Calculated properties

Formula  Symmetry  System  Functional  Remark  Result  measured
InSn  Cmme  (100)-plane biaxial strain: -4.5%  PBE  -  mean in-plane stress, positive in tension -0.366 GPa  -
Pb$_{2}$HfTiO$_{6}$  I4mm  at p = 7.5 GPa  r2SCAN+SOC  doubtful  mean electron effective mass 0.32 m_e  -
Ga$_{2}$Al$_{5}$As$_{7}$  C2  ordered, space group C2, 48% unlike pairs  MACE-MPA-0+D3(BJ) (machine-learned potential)  -  bulk modulus 85 GPa  -
As2SeTe2  R3m  -  PBE+D3(BJ)  -  volume 25.2 Å³/atom  -
Fe$_{2}$GaSb  P2$_{1}$  (001)-plane biaxial strain: -1.6%  PBE  -  longest distance from Sb to its first shell of neighbours 3.099 Å; strain normal to the (001) plane 1.459 %  -
Cd4Mg2SeS5  P3m1  -  LDA  -  volume 24.1 Å³/atom  -
NbTi$_{3}$C$_{2}$Si$_{2}$  Pmm2  -  PBEsol  -  volume 13.5 Å³/atom  -
germanium monotelluride (GeTe)  -  2D form  r2SCAN  -  ionization energy 4.30 eV  -
SnSbBr  P3m1  -  PBE+D3(BJ)  -  formation energy -0.21 eV/atom  -
Co$_{2}$Cu$_{3}$  R-3m  -  EAM (force field)  -  lowest optical phonon at the zone centre (negative if imaginary) 67.07 cm⁻¹  -
Cd$_{2}$HfSnO$_{6}$  R3  -  MACE-MPA-0 (machine-learned potential)  -  shear modulus (Hill average) 41.70 GPa; Young's modulus (Hill average) 113.2 GPa; elastic constant C11 212.9 GPa; elastic constant C12 125.8 GPa; elastic constant C13 85.69 GPa; elastic constant C33 183.6 GPa  -
VWO$_{5}$  I4mm  -  r2SCAN  -  formation energy -2.23 eV/atom  -
BaCu$_{2}$PBr  I4mm  (001)-plane biaxial strain: +3%  PET-OMAD-S (machine-learned potential)  -  volume 23.5 Å³/atom  -
H-lanthanum orthoborate  P2$_{1}$/m  uniaxially strained by +2% along [001], zero transverse strain  PBE  -  mean electronic relative permittivity 3.661; long-wavelength refractive index (mean over directions) 1.913  unstrained LaBO3 (Pnma): refractive index = 1.8 (powder, at 589 nm, least principal value, grain immersion in white light)
rhenium nitride tetrachloride (ReNCl$_{4}$)  I4  -  r2SCAN+rVV10  -  volume 22.4 Å³/atom  -
cubic perovskite CsCdF3  Pm-3m  -  r2SCAN0  -  calculated smallest direct gap 8.060 eV  -
SnBi$_{2}$Te$_{4}$  -  2D form  PBEsol  -  mean distance to the nearest neighbour 3.079 Å; height between the outermost atoms 11.16 Å; lattice constant a 4.374 Å; mean distance from the Bi site to its 6 nearest neighbours 3.143 Å  -
Nb$_{2}$CN  I4/mmm  -  PBE  -  density of states within about 0.4 eV of the Fermi level 0.451 states/eV per atom; energy relative to the P4/nmm order -6.422 meV/atom  -
CsCuSnN$_{2}$  P-4m2  -  PET-OMat-S (machine-learned potential)  without LO-TO splitting  highest zone-center phonon frequency 383 cm-1  -
Cd$_{2}$SeTe  R3m  (0001)-plane biaxial strain: +1%  PBE+D3(BJ)  -  volume 32.3 Å³/atom  -
Sc$_{2}$TiBiO$_{6}$  R3  -  MACE-MPA-0 (machine-learned potential)  -  elastic constant C44 49.39 GPa  -
rokühnite (H$_{4}$FeO$_{2}$Cl$_{2}$)  -  (010)-plane biaxial strain: +1.5%  PBEsol+U  -  largest spin moment on one atom 3.776 μB  -
In2GaN2Sb  P3m1  -  LDA  -  volume 18.2 Å³/atom  -
TaNiGe2  I4/mmm  -  PBEsol  -  density of states within about 0.2 eV of the Fermi level 0.837 states/eV per atom; mean Fermi velocity 2.828 10⁵ m/s  -